DFT results

Task: estimate the HSE06 result for the bismuth tin sulfide Bi2Sn2S5 in P-3m1, #164.
Answer: calculated electronic band gap 0.7 eV

Q: What does r²SCAN+rVV10 give for NO2ClF6 in Cmmm, #65?
A: The calculated electronic band gap is 2.5 eV.

Task: estimate the DD-r²SCANH with spin-orbit coupling result for Cs2TeO3 in P-3.
Answer: calculated electronic band gap 6.4 eV

Q: What does HSE06 give for the lead indium bromide PbInBr3 in Cmcm, #63?
A: The calculated electronic band gap is 2.8 eV.

Task: estimate the r²SCAN result for the Zr-Hg compound Zr2Hg in I4/mmm, #139.
Answer: calculated electronic band gap 0.0 eV

Q: What does r²SCAN give for Na2AgSn in F-43m?
A: The calculated electronic band gap is 0.0 eV.

Q: What does r²SCAN+rVV10 give for the barium palladium telluride BaPdTe2 in Cmcm, #63?
A: The calculated electronic band gap is 0.0 eV.

Q: What does HSE06 give for orthorhombic CrSmO3 (remark: 4f levels left out)?
A: The calculated electronic band gap is 4.4 eV.

Q: What does r²SCAN give for Ba3N4 in C2?
A: The calculated electronic band gap is 0.0 eV.

Q: What does HSE06 give for the potassium bismuth titanium oxide KBiTi2O6 in R3, #146?
A: The calculated electronic band gap is 4.1 eV.
Measurements on K0.5Bi0.5TiO3 (alloy, P4mm) find an optical gap of 3.01 eV (ceramic, direct-gap Tauc plot, UV-visible Tauc plot).

Q: What does r²SCAN give for the chromium boride Cr2B3 in Cmcm, #63?
A: The calculated electronic band gap is 0.0 eV.

Task: estimate the HSE06 result for BaCu2S2 in Pnma.
Answer: calculated electronic band gap 2.0 eV
In the lab, BaCu2S2 (Pnma) shows a band gap of 2.3 eV (α).

Q: What does HSE06 give for the sodium copper arsenide Na2CuAs in Cmcm, #63?
A: The calculated electronic band gap is 1.3 eV.

Task: estimate the r²SCAN result for Ni2H in R-3m.
Answer: calculated electronic band gap 0.0 eV

Q: What does DD-r²SCANH with spin-orbit coupling give for CaAs2O6 in P-31m?
A: The calculated electronic band gap is 7.4 eV.

Task: estimate the r²SCAN result for the magnesium niobium oxide Mg4Nb2O9 in P-3c1, #165.
Answer: calculated electronic band gap 4.2 eV

Task: estimate the r²SCAN result for the sodium calcium iron fluoride NaCaFeF6 in P3, #143.
Answer: calculated electronic band gap 2.8 eV

Q: What does HSE06 give for Sr2SnB6S12 in Cc?
A: The calculated electronic band gap is 3.0 eV.

Q: What does HSE06 give for NaSCN in Pmn2_1, #31?
A: The calculated electronic band gap is 5.1 eV.

Task: estimate the G0W0 with spin-orbit coupling result for Tl2AsF5 in Fmm2, #42.
Answer: calculated electronic band gap 5.6 eV

Q: What does HSE06 give for Tl2BrCl in Fm-3m, #225?
A: The calculated electronic band gap is 2.5 eV.

Task: estimate the HSE06 result for Bi3LiO4Cl2 in Amm2, #38.
Answer: calculated electronic band gap 3.6 eV

Q: What does HSE06 give for the silver scandium sulfide AgScS2 in R-3m, #166?
A: The calculated electronic band gap is 2.5 eV.

Task: estimate the HSE06 result for LiSi5S in P-3m1, #164.
Answer: calculated electronic band gap 1.3 eV

Task: estimate the r²SCAN result for the Na-Pb compound NaPb2 in P6/mmm, #191.
Answer: calculated electronic band gap 0.0 eV

Q: What does HSE06 give for the lead thorium oxide Pb2ThO4 in P4/mmm, #123?
A: The calculated electronic band gap is 2.7 eV.

Task: estimate the r²SCAN result for the cesium tantalum tungsten oxide CsTaWO6 in P4_1, #76.
Answer: calculated electronic band gap 3.7 eV
Experiment gives CsTaWO6 (alloy, Fd-3m) a band gap of 3.5 eV (diffuse reflectance).

Q: What does DD-r²SCANH give for Na4O(O2) in P2/m?
A: The calculated electronic band gap is 5.2 eV.

Task: estimate the HSE06 result for LaSCl in P4/nmm.
Answer: calculated electronic band gap 3.8 eV

Task: estimate the HSE06 result for the sodium cadmium antimonide NaCdSb in P6_3mc, #186.
Answer: calculated electronic band gap 0.4 eV

Q: What does optB86b-vdW give for InOI in Pmmn, #59?
A: The calculated electronic band gap is 0.9 eV.

Task: estimate the HSE06 result for the Mg-Hf-Cr-Ga compound MgHfCr4Ga2 in P4/mmm, #123.
Answer: calculated electronic band gap 0.7 eV